First-principles data

Ge1 La1 Se3 in P21/c, no spin
functional: r2SCAN+rVV10
atomic volume: 26.6 Å³ per atom

Ca3 O4 Sn1 in P21/c
functional: r2SCAN
atomic volume: 16.4 Å³ per atom

Cs4Pb8Sn in I4mm
functional: r2SCAN+rVV10
atomic volume: 45.0 Å³ per atom

In1 Li4 O2 in P-3m1
functional: r2SCAN
atomic volume: 11.5 Å³ per atom

Fe1 Mg1 Ni1 Se4 Sn1 in P21/m
functional: r2SCAN+rVV10
atomic volume: 22.1 Å³ per atom

Cr1 Cu1 O4 Ti1 in P21/m
functional: r2SCAN+U
atomic volume: 10.5 Å³ per atom

N4 O1 P2 Si1 in P21, no spin
functional: r2SCAN+rVV10
atomic volume: 10.7 Å³ per atom

Co4 Hf1 Mn3 in Im-3m
functional: r2SCAN
atomic volume: 12.6 Å³ per atom

Mn1 O5 Rh1 Zr1 in Cc
functional: r2SCAN+U
atomic volume: 11.4 Å³ per atom

CsLiF2 in I4/mcm
functional: r2SCAN
atomic volume: 19.6 Å³ per atom
experiment: CsLiF2 (C2/c): volume = 17.88 Å³/atom (diffraction)

HfNbCu2 in Pccm, no spin
functional: r2SCAN
atomic volume: 15.7 Å³ per atom

Mo2 Pd1 Rh15 in P-6m2
functional: r2SCAN
atomic volume: 13.9 Å³ per atom

Bi2 Hf1 Mn1 S6 in Pmn21
functional: r2SCAN+rVV10
atomic volume: 22.9 Å³ per atom

MnTeO3 in Pnma
functional: r2SCAN+U
atomic volume: 13.1 Å³ per atom

Ca1 Ru2 Se5 in Pmmn
functional: r2SCAN
atomic volume: 21.9 Å³ per atom

Al1 O4 Ti2 in Fd-3m
functional: r2SCAN+U
atomic volume: 10.6 Å³ per atom

Ga2 Ni1 Sb3 in R3m
functional: r2SCAN+rVV10
atomic volume: 24.6 Å³ per atom

B1 Mn4 Si1 in P3m1
functional: r2SCAN
atomic volume: 11.6 Å³ per atom

Ge2 La2 Mn2 N1 in C2/m
functional: r2SCAN
atomic volume: 19.6 Å³ per atom

As2 Ba1 Cr2 in I4/mmm
functional: r2SCAN
atomic volume: 22.6 Å³ per atom

Nb8 Si1 in Cmcm
functional: r2SCAN
atomic volume: 17.6 Å³ per atom

Sc2Ag3Sb3 in P4mm
functional: r2SCAN+rVV10
atomic volume: 22.2 Å³ per atom

Bi2 O5 Sn2 in P21
functional: r2SCAN+rVV10
atomic volume: 16.6 Å³ per atom

B4 Be4 H21 Li1 in P4/nmm
functional: r2SCAN
atomic volume: 11.2 Å³ per atom

Cu4FeTiO6 in Cm
functional: r2SCAN+U
atomic volume: 11.7 Å³ per atom

Al2 Cu1 Ga1 O5 in P3m1
functional: r2SCAN
atomic volume: 9.9 Å³ per atom

Fe2 O5 Si1 Sr1 in P21/c
functional: r2SCAN+U
atomic volume: 13.7 Å³ per atom

Sn2 V2 Zn1 in Pcc2
functional: r2SCAN
atomic volume: 18.3 Å³ per atom

O5 Sr2 Y2 in Pbam
functional: r2SCAN
atomic volume: 15.5 Å³ per atom

Fe4 Ni8 Pa1 in I4/mmm
functional: r2SCAN
atomic volume: 12.1 Å³ per atom

Sb1 Sc2 Te5 in Pm
functional: r2SCAN+rVV10
atomic volume: 31.2 Å³ per atom

LaCu2Au4 in P21/c
functional: r2SCAN
atomic volume: 18.3 Å³ per atom